DFT results

* h-BN (P6_3/mmc, hexagonal): HSE06 calculated lowest direct bandgap 5.99 eV; vs measured: BN (hexagonal (h-BN), P63/mmc): smallest direct gap 6.4 eV (film, 300 K, photocurrent spectroscopy)
* LuAlO3 perovskite: r2SCAN+rVV10 ΔEf -3.7 eV/atom
* WMoTe4 (P-6m2): HSE06 calculated lowest direct bandgap 1.30 eV
* RbScCl4 (Cmcm): r2SCAN+rVV10 cell volume per atom 29 Å3/atom
* monoclinic HgTaO3 (C2/m, monoclinic): the Bethe-Salpeter equation (on r2SCAN's bands) Bethe-Salpeter binding energy Eb of the first singlet exciton 0.635 eV, energy separation from S1 to the first bright excitonic state 0.000 meV, total oscillator strength of the lowest bright exciton 6.03 per nm³, polarization-maximized oscillator strength of the lowest bright excitonic transition 18.1 per nm³, singlet–triplet energy gap ΔEST 488.2 meV
* monoclinic NaSi2P5 (Cm, monoclinic): r2SCAN+rVV10 net spin moment 0.0 μB/atom
* orthorhombic LaAsS (Pnma, orthorhombic): r2SCAN+D4 density ρ 5.72 g/cm³, energy relative to competing phases -97 meV per atom, D(EF) 0.00 per eV per atom
* rhombohedral Li3CrO2F2 (R-3m, rhombohedral): r2SCAN+U maximum atomic magnetic moment μ_max 2.40 Bohr magnetons, saturation magnetic polarisation Js 0.00 T, min(E_non-FM) − EFM -59 meV per magnetic atom
* rhombohedral NiCuH2 (R-3m, rhombohedral): r2SCAN ΔEf 0.1 eV/atom
* cubic Zr3Ni3Sb4 (I-43d, cubic), element: Sb: r2SCAN, harmonic r2SCAN rms vibrational amplitude of Sb per Cartesian direction at 298 K 0.069 Å
* monoclinic Si2OI2 (C2/m, monoclinic): r2SCAN+D4 density ρ 3.62 g/cm³, energy relative to competing phases 176 meV per atom
* orthorhombic SrPbGeSe4 (Ama2, orthorhombic): r2SCAN density ρ 5.54 g/cm³, energy relative to competing phases -5 meV per atom, E_coh per atom 3.68 eV/atom
* orthorhombic K4S3Cl2 (Cmc2_1, orthorhombic): DD-r2SCANH calculated band gap 4.0 eV
* CaSn (P4/mmm): r2SCAN, for the best-conducting or the mean polarisation energy ħω_pl of the lowest plasma resonance (highest-conductivity or mean polarisation) 12.38 eV
* Li2Cd3SnSb4 (P4/mmm): r2SCAN net spin moment 0.0 μB/atom
* D022 HfGa3: r2SCAN cell volume per atom 17 Å3/atom; vs measured: volume 17.01 Å³/atom (diffraction)
* cubic NdScNi4 (F-43m, cubic): PBEsol, Reuss's bound at 300 K Reuss-averaged bulk modulus at 300 K (PBEsol) 131 GPa
* monoclinic AlTaO4 (C2/m, monoclinic): r2SCAN maximum phonon frequency ω_max at the Gamma point (no NAC) 954 cm-1, dominant Raman peak position (700–1400 cm⁻¹ window) 945 cm-1, Raman scattering efficiency of the strongest peak in the 700–1400 cm⁻¹ range 165.3 10⁻⁹ per cm and steradian, total Raman scattering efficiency in the 700–1400 cm⁻¹ range (excluding LO modes) 218.9 10⁻⁹ per cm and steradian, area of the dominant Raman band in the 700–1400 cm⁻¹ window normalised to the whole-spectrum area 30 %
* tetragonal BaPdSbF (P4/nmm, tetragonal): r2SCAN+rVV10 calculated band gap 0.0 eV
* tetragonal LaHTe (P4/nmm, tetragonal): HSE06 calculated band gap 0.6 eV
* orthorhombic RaBaCu4As4 (Cmmm, orthorhombic): PBEsol cell volume per atom 20 Å3/atom
* monoclinic PbGeS3 (P2_1/c, monoclinic): r2SCAN calculated band gap 2.4 eV; vs measured: PbGeS3 (monoclinic, P21/c): band gap 2.57 eV
* paraelectric SbSI (Pnma): r2SCAN+rVV10, averaged at 300 K average hole effective mass 0.99 m_0
* orthorhombic Sr2Ge (Pnma, orthorhombic): HSE06 calculated lowest direct bandgap 0.79 eV
* perovskite KTaO3: HSE06 net spin moment 0.0 μB/atom
* NaYCu2P2 (P-3m1): r2SCAN ΔEf -0.9 eV/atom
* zabuyelite (Li2CO3) (C2/c, monoclinic): r2SCAN ΔEf -2.0 eV/atom; vs measured: formation enthalpy -1200 kJ/mol (thermochemical compilation)
* tetragonal KN3 (I4/mcm), temperature: 300, bands: hse06, carriers: holes, doping: 19: strained cells' levels (r2SCAN, without spin-orbit coupling) hole deformation potential Ξh 0.7 eV
* rhombohedral AcAuSe2 (R-3m, rhombohedral): r2SCAN density ρ 9.02 g/cm³, E_coh per atom 4.23 eV/atom
* fluorite-type PbF2: r2SCAN+rVV10 lowest Γ-point optical vibrational wavenumber 115 cm-1, highest Γ-point phonon frequency including LO–TO splitting 333 cm-1, lowest principal static relative permittivity 26.89
* hexagonal Mn2SeS (P6_3/mmc, hexagonal): r2SCAN density ρ 4.97 g/cm³, energy relative to competing phases 49 meV per atom, E_coh per atom 3.97 eV/atom
* cubic Cs2CuScBr6 (Fm-3m, cubic): r2SCAN electronic contribution to the dielectric constant 4.12, lowest optic-mode frequency ω_opt,min 22 cm-1, highest Γ-point phonon frequency including LO–TO splitting 260 cm-1, ν(Cu) with the other atoms fixed 48 cm-1